Calculated properties

Crystal & Space group & Case & Theory & Remark & Result & measured \\
\hline
silver aluminum disulfide & P3m1 & Pt_Al, 1 in 9 & PBEsol+SOC & doubtful: the moment doesn't fit the electron count, so bands are partly filled on this k-mesh & total spin magnetic moment of the cell 0.855 μ_B; maximum local spin moment 0.265 μ_B; maximum on-site orbital magnetic moment (absolute value) 0.063 μ_B & - \\
Al₃Ru₈Ti₅ & P2/m & Vac_Ti⁰ (next to 8 Ru), 32-atom cell & HSE03 & - & DOS near EF (about ±0.4 eV) 0.483 states/eV per atom & - \\
Hg2CuTi-type CoMn₂Ge & - & - & MACE-MPA-0 (machine-learned potential) & - & volume per atom 11.9 Å³ per atom & - \\
chalcopyrite SnCdSb₂ & - & - & DFT-r2SCAN & - & single-crystal elastic constant C44 26.91 GPa; VRH Poisson's ratio 0.296; polycrystalline longitudinal sound velocity 3.516 km s⁻¹; transverse acoustic velocity vT in polycrystalline form 1.891 km s⁻¹; Debye characteristic temperature from elastic data 192.2 K & - \\
Ni₃CuY₂Ge₄ & P4̄m2 & Pb_Ge (site 2 of 3), 1 in 12 & DFT (LDA) & - & DOS near EF (about ±0.4 eV) 0.472 states/eV per atom & - \\
B2 ScAg & Pm-3m & (110) surface, 9.6 Å film & DFT (LDA) & - & DOS near EF (about ±0.2 eV) 1.102 states/eV per atom & - \\
VCuMgO₄ & Cmcm & Nb_V, 1 in 6 & DFT-PBEsol & - & lattice constant a 5.736 Å; b 8.658 Å; unit-cell parameter c 6.222 Å; doped-site bond distance d_avg, averaged over the 4 nearest neighbours 1.861 Å; volume change per atom 1.368 % & - \\
ordered GeS₀.₂₅Se₀.₇₅ & Cmc2₁ & 2D sheet, 1 layer & DFT-HSE06 & doubtful: it includes the strain energy of another functional's geometry & formation enthalpy -0.16 eV per atom & - \\
distrontium stannate & Cmce & - & vdW-DF2 & - & theoretical largest gap near EF 3.118 eV; theoretical energy gap between occupied and unoccupied states 3.118 eV & optical gap 4.6 eV (roughly, at an unstated temperature, by optical absorption) \\
La2ZnTiO6 & P21/c & - & DFT-r2SCAN & - & theoretical E_gap 3.36 eV & band gap 3.9 eV (powder, diffuse reflectance) \\
SnCaLi & P6̄m2 & - & DFT-r2SCAN & - & formation enthalpy -0.65 eV per atom & - \\
ordered In₀.₁₂₅Ga₀.₂₅Al₀.₆₂₅N & P4̄m2 & Vac_Ga⁰, 32-atom cell & DFT-r2SCAN & - & total spin magnetic moment of the cell 3 μ_B; maximum local spin moment 0.582 μ_B & - \\
AuCaBa₂ & P4/mmm & - & TM & - & DOS near EF (about ±0.4 eV) 1.059 states/eV per atom & - \\
YB₂C₂ & P4/mbm & Vac_Y⁰, 40-atom cell, from the pure elements & SevenNet-0 (machine-learned potential) & - & defect formation enthalpy ΔHf 2.75 eV & - \\
ordered In₀.₅Al₀.₅P & Pm & Si_P (site 1 of 6), 1 in 12 & DFT-r2SCAN & - & lattice constant a 7.021 Å; b 3.981 Å; unit-cell parameter c 9.924 Å; doped-site bond distance d_avg, averaged over the 4 nearest neighbours 2.526 Å; volume change per atom 0.700 % & - \\
Hf₂Ge & I4/mcm & W_Ge, 1 in 8 & DFT-HSE06 & - & substitution energy E_sub 4.12 eV & - \\